Computed values

We ran DFT-PBEsol on ZrVS2Se2 (space group #164) and found that its calculated band gap is 0.00 eV. In experiments on SiC (cubic, F-43m), the smallest direct gap is 6.0 eV (300 K). We ran GFN1-xTB (tight binding) on 2H-SiC (space group P63mc) (started as wurtzite) and found that its calculated min. direct gap is 4.220 eV. We ran SevenNet-0 (machine-learned potential) on In2AlP2As (space group #156) and found that its minimum optical phonon frequency ω_min at the Γ point (imaginary modes negative) is 52.84 cm^-1. In experiments on GaN (cubic, F-43m) at ambient pressure, the band gap is 3.3 eV. When zinc-blende GaN (space group #216) (4 GPa) is calculated with r2SCAN+D3(BJ), the calculated min. direct gap is 2.326 eV. We ran DFT-PBEsol on Mg2Al5 (space group I4/mmm) (+2.4% uniaxial strain along [110], other dimensions held) and found that its calculated band gap is 0.00 eV. We ran PW91+SOC on CuSiSb2 (space group #123) (4 GPa) and found that its calculated band gap is 0.00 eV. When VO2 (space group #205) (8 GPa) is calculated with DFT-PBE, the density of states within about 0.4 eV of the Fermi energy is 0.660 states/eV per atom, the spin polarization near EF is 98.01 % and the highest spin magnetic moment among all atomic sites is 1.125 μB. When a two-dimensional structure of SnZrTiS6 is calculated with DFT (LDA), the electron effective mass m* is 0.48 m_0. We ran DFT (LDA) on Sc3Fe2Si3 (space group #63) ([100]–[010] shear strain: +2.25%) and found that its density of states within about 0.4 eV of the Fermi energy is 0.644 states/eV per atom, its energy difference ΔE with respect to the unstrained lattice is 2.461 meV atom⁻¹ and its shear stress is 2.349 GPa. We ran DFT-PBEsol on Ga3AsSb2 (space group P3m1) (+2.4% uniaxial strain along [1-100]) and found that its calculated band gap is 0.00 eV. As measured, GaP (F-43m) has an electron mass of 0.25 m_e (n-type, cyclotron mass, B along [100], pulsed-field cyclotron resonance). We ran PW91 on wurtzite GaP (space group #186) (uniaxially strained by +2.4% along [11-20]) (remark: doubtful) and found that its electron effective mass m* is 0.18 m_0. When Hf3TiO8 (space group #115) is calculated with optB88-vdW (remark: doubtful: it includes the strain energy of another functional's geometry), the heat of formation is -3.66 eV/atom. When Sr2CaF6 (space group #71) (5 GPa) is calculated with SevenNet-l3i5 (machine-learned potential), the V/N is 14.9 A^3/atom. Measurements on Si3N4 (P63/m) at ambient pressure find a volume of 10.39 Å³/atom (150 K, diffraction). We ran DFT-PBE on willemite-II Si3N4 (1.5 GPa) and found that its V/N is 9.7 A^3/atom. We ran DFT-PBEsol on cubic SrHfO3 (remark: without LO-TO splitting) and found that its ω_max(Γ) is 597 cm^-1. When Sn3Si7 (space group #119) (uniaxially strained by -0.75% along [001]) is calculated with DFT-PBEsol, the density of states within about 0.2 eV of the Fermi energy is 0.146 states/eV per atom, the energy difference ΔE with respect to the unstrained lattice is 0.350 meV atom⁻¹ and the uniaxial stress σ (positive in tension) is -0.617 GPa. When Rb2SBr3I3 (space group R3m) (+3% shear strain between [0001] and [1-100]) is calculated with DFT (LDA) (remark: doubtful), the reciprocal of the direction-averaged inverse hole effective mass is 0.756 m_0. We ran CHGNet 0.3.0 (machine-learned potential) on MnV (space group #221) and found that its VRH shear modulus G is 32.71 GPa, its Young's modulus (Voigt–Reuss–Hill average) is 92.88 GPa, its C11 is 242.7 GPa, its C12 is 167.5 GPa, its C44 is 29.81 GPa and its Poisson's ratio (Voigt–Reuss–Hill average) is 0.420. When MgGaAlO4 (space group Imma) (-2.4% uniaxial strain along [100]) is calculated with PBE0@PBE, the calculated min. direct gap is 6.587 eV. We ran DFT (r2SCAN) on Sn6Pb2SSe5Te2 (space group #6) and found that its avg. NN distance at the Pb site (3 neighbors) is 2.897 Å. When a two-dimensional structure of VSeTe is calculated with DFT-PBE, the ionization potential (IP) is 5.23 eV. When Al3PAsSb (space group #8) is calculated with SevenNet-l3i5 (machine-learned potential), the bulk modulus B0 is 62 GPa. When a sheet of WMoS4 (+4% biaxial strain in its plane) is calculated with Stillinger-Weber (force field), the energy difference ΔE with respect to the unstrained lattice is 36.50 meV atom⁻¹ and the average in-plane stress σ2D (+ tensile, − compressive) is 4.699 N/m. We ran DFT (r2SCAN) on Zn4SeTe3 (space group I-42m) and found that its reciprocal of the direction-averaged inverse hole effective mass is 0.239 m_0.